DFT results

Task: estimate the SevenNet-l3i5 (machine-learned potential) result for Zr2Si (space group I4/mcm, no. 140).
Answer: average volume per atom 20 Å^3/atom
When it is measured, the volume is 19.39 Å³/atom (diffraction).

Task: estimate the MEAM (force field) result for the (111) surface of bcc Fe (space group Im-3m) (4.1 Å film).
Answer: surface energy 2.6 J/m²
In the lab, Fe (Im-3m) shows a mean surface energy of 1.95 J/m².

Q: What does rev-vdW-DF2 give for a freestanding sheet of TiPtSe2Te2 (space group Cm, no. 8) (2L) (remark: doubtful)?
A: The WF is 4.9 eV.

Q: What does DFT-PBEsol give for a (100)-oriented surface of Mg3Zn2HgO6 (space group C2, no. 5) (film thickness 4.9 Å)?
A: The surface energy is 1.2 J/m².

Task: estimate the SevenNet-0+D3(BJ) (machine-learned potential) result for BiSbSe2Te (space group R3m) (remark: without LO-TO splitting).
Answer: maximum zone-center phonon frequency (no LO-TO splitting) 175 1/cm
Experimentally, it has a highest zone-centre phonon of 186.6 cm⁻¹ (5 K, polarised Raman scattering).

Task: estimate the r²SCAN+D3(BJ) result for a freestanding sheet of Zn3SiSe (space group P3m1, no. 156) (1-layer slab).
Answer: electronic density of states near the Fermi level (within about 0.2 eV) 0.163 states/eV per atom

Task: estimate the DFT-PBE result for a gallium-for-cadmium substitution (site 2 of 3) in HgCdS2 (space group Cm, no. 8) (on 1 of 9 sublattice sites).
Answer: a-axis lattice constant 15.57 angstrom, unit cell dimension b 4.209 angstrom, unit cell dimension c 10.04 angstrom, ⟨dNN⟩ (dopant site, 4-fold coordination) 2.357 angstrom and volume change per atom -0.182 %

Task: estimate the MS2 result for a (11-20)-oriented surface of ZrTaCN (space group R3m, no. 160) (film thickness 6.4 Å).
Answer: electronic density of states near the Fermi level (within about 0.2 eV) 0.425 states/eV per atom

Task: estimate the DFT-PBE result for a neutral Sc interstitial in KScSTe (space group R3m) (28-atom cell) (remark: doubtful: the moment doesn't fit the electron count, so bands are partly filled on this k-mesh).
Answer: computed largest energy gap near the Fermi level 0.949 eV and computed energy of the lowest unoccupied state relative to the highest occupied state 0.000 eV

Task: estimate the DFT-PBE result for a (110)-oriented surface of CaF2-type PtGa2 (film thickness 8.4 Å).
Answer: electronic density of states near the Fermi level (within about 0.2 eV) 0.377 states/eV per atom

Task: estimate the DFT-PBEsol result for a (100)-oriented surface of Co6Pd (space group C2/m, no. 12) (film thickness 7.8 Å).
Answer: electronic density of states near the Fermi level (within about 0.2 eV) 1.259 states/eV per atom, spin polarization near the Fermi level -73.30 % and maximum atom-resolved spin moment 1.995 μB

Task: estimate the PBE+D3(BJ) result for NbSnS4 (space group P2/m).
Answer: a-axis lattice constant 5.600 angstrom, unit cell dimension b 3.509 angstrom, unit cell dimension c 6.448 angstrom, ρ_calc 4.454 g/cc, avg. NN distance rNN 2.493 angstrom and β (conventional cell) 90.67 °

Task: estimate the DFT (LDA) result for a (11-20)-oriented surface of A-type Y2O3 (film thickness 5.5 Å).
Answer: ionization energy 4.2 eV

Task: estimate the DFT (r2SCAN) result for In4AsP2Sb (space group P-42m, no. 111).
Answer: vt (polycrystal) 2.364 km/s and Debye temperature from elastic wave velocities 256.4 K

Task: estimate the DFT-PBEsol result for a (11-20)-oriented surface of HfZr (space group P-6m2, no. 187) (film thickness 11.1 Å).
Answer: WF 3.2 eV

Q: What does PBE+D3(BJ) give for a freestanding sheet of Ga2TeSe (space group R3m, no. 160) (3L) (remark: doubtful)?
A: The ionization energy is 5.4 eV.

Q: What does r²SCAN+rVV10 give for Ga substituting for W (site 1 of 4) in W4SSe7 (space group P3m1) (1 in 12) (remark: doubtful)?
A: The total spin magnetic moment of the cell is 0.137 μB and the maximum atom-resolved spin moment is 0.039 μB.

Q: What does DFT-PBEsol give for SiSn (space group Pm, no. 6)?
A: The electronic density of states near the Fermi level (within about 0.4 eV) is 0.137 states/eV per atom.

Q: What does DFT (r2SCAN) give for a (11-20)-oriented surface of Ga5P3As2 (space group R3m, no. 160) (film thickness 5.9 Å)?
A: The electron affinity is 4.9 eV.

Q: What does r²SCAN+rVV10 give for a freestanding sheet of MoSn2S6 (space group C2/m, no. 12) (2L) (remark: doubtful: the cells may differ in a second way, such as a distortion that only some of them made, so their differences needn't come from the stated change)?
A: The WF is 5.8 eV.

Task: estimate the DFT-PBE result for NbRu2Al (space group P4/mmm, no. 123).
Answer: stiffness matrix element C13 144.3 GPa, stiffness matrix element C33 396.4 GPa and stiffness matrix element C44 99.47 GPa

Q: What does DFT-PBEsol give for a freestanding sheet of BiAs2SbSe3Te3?
A: The directionally averaged hole effective mass (harmonic mean) is 0.353 m₀ and the enthalpy of mixing from the two-dimensional end members Bi3SbSe3Te3 and As3SbSe3Te3 of the same structure type is 6.214 meV/atom.

Task: estimate the DFT-PBE result for In2GaP2As (space group Imm2, no. 44).
Answer: average volume per atom 25 Å^3/atom

Q: What does DFT-PBEsol give for a (110)-oriented surface of ZrTiN2 (space group P4/mmm, no. 123) (film thickness 4.4 Å)?
A: The WF is 2.6 eV.

Task: estimate the DFT-PBEsol result for CrSi2 (space group I4/mmm, no. 139).
Answer: a-axis lattice constant 3.053 angstrom and unit cell dimension c 7.477 angstrom

Task: estimate the DFT-PBEsol result for Ag substituting for Pd in Pd (space group Fm-3m) (1 in 27) (remark: doubtful).
Answer: electronic density of states near the Fermi level (within about 0.4 eV) 1.579 states/eV per atom

Task: estimate the DFT (LDA) result for P substituting for Se (site 1 of 2) in α-AuSe (space group C2/m) (1 in 12) (remark: doubtful: it includes the strain energy of another functional's geometry).
Answer: energy of substitution 0.5 eV

Q: What does optB86b-vdW give for Cd2Bi2O4BrCl (space group Pm, no. 6)?
A: The average volume per atom is 20 Å^3/atom.

Task: estimate the HSE06@PBE result for the (11-20) surface of MgCdSSe (space group P3m1) (6.3 Å film).
Answer: computed min. direct gap 3.311 eV

Task: estimate the r²SCAN+D3(BJ) result for Mo3WS12 (space group P4, no. 75).
Answer: ρ_calc 3.762 g/cc, avg. NN distance rNN 2.154 angstrom, a-axis lattice constant 5.779 angstrom, unit cell dimension c 11.32 angstrom, mean W–neighbor distance (5 nearest neighbors) 2.286 angstrom and mean Mo–neighbor distance (5 nearest neighbors) 2.292 angstrom

Task: estimate the DFT-PBEsol result for a (0001)-oriented surface of SnO2 (space group P3_121, no. 152) (film thickness 10.4 Å).
Answer: avg. NN distance rNN 1.946 angstrom, film thickness measured between the outermost atomic centers 8.211 angstrom and shortest nearest-neighbor distance 1.923 angstrom

Task: estimate the DFT-PBEsol result for Sc4AlN5 (space group I4/m, no. 87).
Answer: formation energy per atom -1.9 eV/atom